Calculated properties

1. Lu2PbF2 (lutetium lead fluoride) in No. 166: rVV10 E_form -1.96 eV atom⁻¹
2. ScAlN2 (scandium aluminum nitride) in No. 166, at p = 2.5 GPa: DFT (r2SCAN) V/N 9.7 A^3/atom
3. Sc5SbP4 in No. 71: optB86b-vdW (remark: doubtful: it includes the strain energy of another functional's geometry) E_form -1.41 eV atom⁻¹
4. CrHfWN3 (chromium hafnium tungsten nitride) in No. 156: r2SCAN+rVV10 E_form -0.80 eV atom⁻¹
5. SrAg2Te2 (strontium silver telluride) in No. 164: hybrid DFT (HSE06) (remark: without LO-TO splitting) ω_max(Γ) 126 cm^-1
6. GeSi3 in I-42d, +1.5% uniaxial strain along [100]: GFN1-xTB (tight binding) lowest ω_opt(Γ) (< 0 if imaginary) 94.82 cm^-1
7. rutile SnO2 in No. 136, uniaxial strain ε = -3% along [110]: DFT-PBEsol E(ε) − E(0) 12.38 meV/atom, uniaxial normal stress (compression negative) -10.65 GPa
8. PtBiTe in Pmn21, +0.8% uniaxial strain along [001]: DFT-PBEsol V/N 25.9 A^3/atom
9. Hf2SiGeO8 in C222: SevenNet-l3i5+D3(BJ) (machine-learned potential) (remark: without LO-TO splitting) ω_max(Γ) 890 cm^-1
10. SrCaBr2 (strontium calcium bromide) in No. 166: hybrid DFT (HSE06) E_form -1.54 eV atom⁻¹
11. Ca3Al3Si2NbO14 in No. 150: r2SCAN+D3(BJ) (remark: doubtful: it includes the strain energy of another functional's geometry) E_form -3.30 eV atom⁻¹
12. hcp Co: hybrid DFT (HSE06) (remark: doubtful: it relaxed to a cell whose proportions differ from the given one's by over 8%) lowest ω_opt(Γ) (< 0 if imaginary) 58.58 cm^-1
13. Be-Ir-Al compound Be4IrAl in No. 216: PET-OMAD-S (machine-learned potential) B0 166 GPa
14. Co5Si (cobalt silicide) in No. 38: PBEsol+DMFT computed energy band gap 0.00 eV
15. Nb2Ta2GeSi in P4mm: DFT-PBEsol E_form -0.42 eV atom⁻¹
16. Ti2SbS in R3m: BLYP electronic DOS in a window of about ±0.2 eV centered on the Fermi energy 0.695 states/eV per atom, mean carrier speed at the Fermi energy 3.587 10⁵ m/s
17. Ca2SnSe2S in No. 44: DFT-PBEsol (remark: doubtful) static dielectric constant κ 38.1
18. BaNiF6 (barium nickel fluoride) in No. 166, uniaxial strain ε = +2% along [1-100]: r2SCAN0 computed direct gap Eg,dir 4.936 eV
19. Ca2VO3 in Immm: DFT-PBEsol E_form -2.55 eV atom⁻¹
20. Na2TlPO4 in I-42m: DFT-PBEsol (remark: doubtful) lowest ω_opt(Γ) (< 0 if imaginary) 26.23 cm^-1
21. Nb-Ti-Ni compound Nb2TiNi in No. 99: RPA@r2SCAN (remark: doubtful: it includes the strain energy of another functional's geometry) E_form -0.07 eV atom⁻¹
22. CuBC4N4 in No. 215, +1.2% biaxial strain parallel to (111): DFT-PBEsol V/N 15.6 A^3/atom
23. SrCa2As2 (strontium calcium arsenide) in No. 164: DFT (LDA) θD^el 269.5 K
24. Zr-Pt-In compound ZrPt2In in No. 47: HISS computed energy band gap 0.00 eV
25. In5P3AsSb in Cm, +0.75% biaxial strain in the (001) plane: DFT-PBEsol (remark: without LO-TO splitting) ω_max(Γ) 316 cm^-1
26. Mg-Pt-Ni-Al compound MgPtNiAl in No. 216: DFT (LDA) E_form -0.72 eV atom⁻¹
27. MgSnO3 (magnesium tin oxide) in No. 63: DFT-PBEsol (remark: without LO-TO splitting) ω_max(Γ) 660 cm^-1
28. Sr-Ni-In compound SrNiIn3 in No. 42: r2SCAN+rVV10 V/N 24.0 A^3/atom
29. KAuF6 (potassium gold fluoride) in No. 166: DFT (LDA) V/N 13.4 A^3/atom [observed: volume 14.83 Å³/atom (diffraction)]
30. ScSb3SeTe5 in No. 6: PET-OMat-S+D3(BJ) (machine-learned potential) (remark: without LO-TO splitting) ω_max(Γ) 225 cm^-1
31. Sr2Mg2Au2Si3Ge in No. 5: DFT-PBEsol V/N 20.3 A^3/atom
32. 3R-MoSe2, uniaxial strain ε = -0.75% along [11-20]: PBEsol on HSE06 bands + SOC (remark: doubtful) 300 K mobility of holes averaged over directions perpendicular to the stress 165.7 cm²/Vs